We ran DFT-PBEsol on a (001) film of Hf2CoNi6 (about 12 Å thick (on the ordered crystal's own axes)) and found that its calculated band gap is 0.00 eV. We ran vdW-DF3-opt2 on the (110) Ba3Sc2Bi4 surface [C2/m, No. 12] (13.8 Å film) and found that its electron affinity is 3.17 eV. When a neutral Pd interstitial in PdZrF6 [R-3] (32-atom cell) is calculated with DFT-HSE06, the density of states within about 0.4 eV of the Fermi level is 0.255 states/eV per atom. We ran ωB97X on BaSrAl2Nb2O10 [C2, No. 5] (remark: doubtful: it includes the strain energy of another functional's geometry) and found that its energy of mixing from SrAlNbO5 and BaAlNbO5 in the C2/c structure is -0.677 meV/atom. When Au substituting for Mn in KMnF3 [I4/mcm] (1 in 8) is calculated with DFT-r2SCAN, the lattice constant a is 5.900 Å, the lattice constant c is 8.465 Å, the mean distance from the doped site to its 6 nearest neighbours is 2.335 Å and the change in volume per atom is 1.760 %. We ran DFT-PBEsol on Ti4Co3IrAs4 [P-43m, No. 215] and found that its transverse speed of sound in a polycrystal is 3.286 km/s and its elastic Debye temperature is 443.9 K. We ran DFT-HSE06 on Mo-site Pt in MoAl5 [R-3c, No. 167] (1 in 8) and found that its density of states within about 0.4 eV of the Fermi level is 0.245 states/eV per atom. We ran rev-vdW-DF2 on NiC2N2S2 [C2/m, No. 12] and found that its bulk modulus is 29 GPa. Experimentally, it has a bulk modulus of 15.6 GPa (295 K, neutron powder diffraction to 6.7 kbar). We ran BEEF-vdW on Te-site As (site 2 of 3) in Hf2STe3 [Pm, No. 6] (1 in 12) and found that its density of states within about 0.4 eV of the Fermi level is 0.228 states/eV per atom. We ran DFT-PBEsol on HfZrAg [I4mm, No. 107] and found that its formation energy is -0.13 eV/atom. We ran vdW-DF-cx on Cd substituting for Au in FrKAu4P2 [I-4m2] (1 in 16) and found that its calculated widest gap near the Fermi level is 0.786 eV and its calculated gap between filled and empty levels is 0.000 eV. When Ga-site Si in Sc3Ga [Pm-3m, No. 221] (12.5% Si) is calculated with WC, the density of states within about 0.4 eV of the Fermi level is 1.346 states/eV per atom. We ran DFT-r2SCAN on U-site La in UB2 [P6/mmm, No. 191] (1 in 12) and found that its substitution energy is 1.94 eV. When P-site Sn (4-fold site) in Sr2Zn2P3 [P-1, No. 2] (1 in 12) is calculated with PBEsol+D3, the calculated gap between filled and empty levels is 0.000 eV. When Sb-site Hg in CrSbSe3 [Pnma, No. 62] (1 in 8) is calculated with PBEsol+DMFT, the largest lasting moment of a d shell in the paramagnet is 3.231 μB and the largest instantaneous moment of a d shell is 3.445 μB. When the (001) VAlO3 surface [P21/m, No. 11] (14.0 Å film) is calculated with r²SCAN+D3(BJ)-ATM (remark: not the ground state), the magnetic moment is 0.40 μB/atom. We ran r²SCAN+SOC on Sr-site Y in SrCuO2 [Cmcm, No. 63] (1 in 8) (remark: doubtful: it includes the strain energy of another functional's geometry) and found that its substitution energy is -1.59 eV. When SrPtWO6 [P312, No. 149] is calculated with PET-OMAD-S (machine-learned potential), the elastic constant C44 is 38.19 GPa, the Poisson's ratio (Hill average) is 0.338, the longitudinal speed of sound in a polycrystal is 4.533 km/s, the transverse speed of sound in a polycrystal is 2.244 km/s and the elastic Debye temperature is 311.1 K. When ZnGeO3 [Ibam, No. 72] is calculated with MACE-MPA-0 (machine-learned potential) (remark: doubtful: it relaxed to a cell whose proportions differ from the given one's by over 8%), the formation energy is -1.70 eV/atom. When a (100) film of SrIr2Si2 (about 8 Å thick (on the ordered crystal's own axes)) is calculated with DFT-PBEsol, the density of states within about 0.2 eV of the Fermi level is 0.564 states/eV per atom. When Sc2SnN [P63/mmc, No. 194] is calculated with PET-OMat-S (machine-learned potential), the bulk modulus is 104 GPa. When a neutral Rb-on-Cs antisite in CsRbK2Cl4 [P2/m, No. 10] (32-atom cell) is calculated with HISS, the calculated widest gap near the Fermi level is 6.891 eV and the calculated gap between filled and empty levels is 6.891 eV. When the (001) γ-MnO2 surface [C2/m, No. 12] (15.0 Å film) is calculated with DFT-HSE06 (remark: not the ground state), the electron affinity is 6.84 eV. In the lab, MnO2 (β, P42/mnm) shows an electron affinity of 5.29 eV (pyrolytic, high vacuum after heat treatment). We ran DFT-r2SCAN on a neutral Cu vacancy (site 2 of 5) in NiCu15 [P-6m2] (48-atom cell) and found that its mean outward shift of the defect site's first shell of neighbours is -0.026 Å and its largest shift of a host atom is 0.028 Å.